Computed values

According to PBEsol, a (110) thin film of AlNbRh₂ (thickness t ≈ 8 Å) has a lattice constant a of 4.063 Å, a lattice constant b of 6.906 Å, a mean distance to the nearest neighbour of 2.580 Å and a height between the outermost atoms of 6.393 Å.
At the r2SCAN level, Sr substituting for Ca in CaMnF6 (space group P312) (1 in 6) shows a lattice constant a of 5.111 Å, a lattice constant c of 4.871 Å, a mean distance from the doped site to its 6 nearest neighbours of 2.415 Å and a change in volume per atom of 2.021 %.
According to PBEsol, FeGaMn₂ (space group Fm3̄m) has a lattice constant a of 5.771 Å.
At the r2SCAN level, Sn substituting for Au in L12 AuCu₃ (space group Pm3̄m) (1-in-8 replacement) shows a lattice constant a of 3.747 Å, a mean distance from the doped site to its 12 nearest neighbours of 2.675 Å and a change in volume per atom of 1.133 %.
According to r2SCAN, Cl substituting for N in cubic BN (1-in-16 replacement) has a lattice constant a of 3.686 Å, a mean distance from the doped site to its 4 nearest neighbours of 1.993 Å and a change in volume per atom of 6.198 %.
According to r2SCAN, Zn substituting for Al in Al₂LaPd₄Y (space group P6̄m2) (1-in-8 replacement) has a lattice constant a of 4.391 Å, a lattice constant c of 9.434 Å, a mean distance from the doped site to its 6 nearest neighbours of 2.650 Å and a change in volume per atom of -0.190 %.
According to r2SCAN, B2 SbTh has a lattice constant a of 3.864 Å, a density of 10.18 g/cm³, a mean distance to the nearest neighbour of 3.347 Å and a shortest distance between two atoms of 3.347 Å.
At the r2SCAN level, Cu substituting for Pt in RhPtNiGa (space group F-43m) (1 in 8) shows a lattice constant a of 5.964 Å, a mean distance from the doped site to its 8 nearest neighbours of 2.512 Å and a change in volume per atom of -0.625 %.
According to r2SCAN, Au substituting for Rh in Ga₅RhSc (space group P4/mmm) (1-in-4 replacement) has a lattice constant a of 4.244 Å, a lattice constant c of 6.630 Å, a mean distance from the doped site to its 8 nearest neighbours of 2.600 Å and a change in volume per atom of 1.629 %.
According to r2SCAN, Pb substituting for Na (site 1 of 2) in I₆Na₂SbTl (space group R3) (1-in-8 replacement) has a lattice constant a of 8.074 Å, a lattice constant c of 22.45 Å, a mean distance from the doped site to its 6 nearest neighbours of 3.253 Å and a change in volume per atom of 1.413 %.
At the r2SCAN level, Ni substituting for Cu in Al₃CuRh₄ (space group Pmmm) (1-in-4 replacement) shows a lattice constant a of 2.969 Å, a lattice constant b of 4.184 Å, a lattice constant c of 8.386 Å, a mean distance from the doped site to its 14 nearest neighbours of 2.729 Å and a change in volume per atom of -0.209 %.
According to r2SCAN, Te substituting for Se (site 2 of 2) in IrLa₆P₂Se₃ (space group P1̄) (1-in-9 replacement) has a lattice constant a of 4.281 Å, a lattice constant b of 8.775 Å, a lattice constant c of 9.639 Å, a mean distance from the doped site to its 6 nearest neighbours of 3.223 Å and a change in volume per atom of 1.124 %.
At the PBEsol level, F substituting for O (site 3 of 5) in Gd₃O₇Ta (space group C222₁) (1-in-28 replacement) shows a lattice constant a of 7.491 Å, a lattice constant b of 10.59 Å, a lattice constant c of 7.519 Å, a mean distance from the doped site to its 4 nearest neighbours of 2.443 Å and a change in volume per atom of 0.133 %.
According to r2SCAN, Ge substituting for P (6-fold site) in CsRbAuP (space group Amm2) (1 in 8) has a lattice constant a of 6.648 Å, a lattice constant b of 10.67 Å, a lattice constant c of 7.633 Å, a mean distance from the doped site to its 2 nearest neighbours of 2.496 Å and a change in volume per atom of 1.312 %.
At the r2SCAN level, Zr substituting for Sn in rutile SnO2 (space group P42/mnm) (1 in 8) shows a lattice constant a of 4.782 Å, a lattice constant c of 3.216 Å, a mean distance from the doped site to its 6 nearest neighbours of 2.095 Å and a change in volume per atom of 0.912 %.
According to PBEsol, vanadium substituting for Nb in Co₃NbTi₂ (space group C2/c) (1-in-4 replacement) has a lattice constant a of 7.639 Å, a lattice constant b of 11.63 Å, a lattice constant c of 4.029 Å, a mean distance from the doped site to its 12 nearest neighbours of 2.644 Å and a change in volume per atom of -1.457 %.
At the r2SCAN level, As₄Hf₂Pd₄Ti (space group P1) shows a lattice constant a of 3.859 Å, a lattice constant b of 6.495 Å and a lattice constant c of 7.664 Å.
According to HSE06, Co substituting for Mo in tetragonal BaMoO₄ (1-in-4 replacement) has a lattice constant a of 5.570 Å, a lattice constant c of 12.89 Å, a mean distance from the doped site to its 4 nearest neighbours of 1.659 Å and a change in volume per atom of -1.162 %.
At the r2SCAN level, Ti substituting for Mn in CrMn₂Si (space group Fm3̄m) (1-in-16 replacement) shows a lattice constant a of 5.581 Å, a mean distance from the doped site to its 8 nearest neighbours of 2.495 Å and a change in volume per atom of 1.745 %.
At the HSE06 level, Br₂ClRb₃ (space group P3̄m1) shows a lattice constant a of 4.854 Å, a lattice constant c of 11.91 Å, a density of 3.086 g/cm³, a mean distance to the nearest neighbour of 3.418 Å and a mean distance from Rb to its 6 nearest neighbours of 3.435 Å.
At the PBEsol level, Pt substituting for Ni (next to 4 Ni and 8 Zn) in FeNi₄Zn₃ (space group P4/mmm) (x_Pt = 12.5%) shows a lattice constant a of 2.626 Å, a lattice constant c of 13.53 Å, a mean distance from the doped site to its 12 nearest neighbours of 2.606 Å and a change in volume per atom of 3.131 %.
According to rVV10, Fe₃GeTe₂ (space group P6₃/mmc) has a lattice constant a of 4.071 Å and a lattice constant c of 16.64 Å. Measurements on it find a = 3.991, c = 16.396 Å (hexagonal layered, diffraction).
According to PBEsol, MnNiPtW (space group Pmmm) has a lattice constant a of 3.551 Å, a lattice constant b of 3.709 Å, a lattice constant c of 3.914 Å, a density of 15.87 g/cm³, a mean distance to the nearest neighbour of 2.567 Å and a mean distance from W to its 12 nearest neighbours of 2.635 Å.
According to r2SCAN, Ag substituting for Cu (site 2 of 2) in γ′-AlCu₃ (1-in-24 replacement) has a lattice constant a of 4.211 Å, a lattice constant b of 5.185 Å, a lattice constant c of 4.487 Å, a mean distance from the doped site to its 12 nearest neighbours of 2.644 Å and a change in volume per atom of 1.654 %.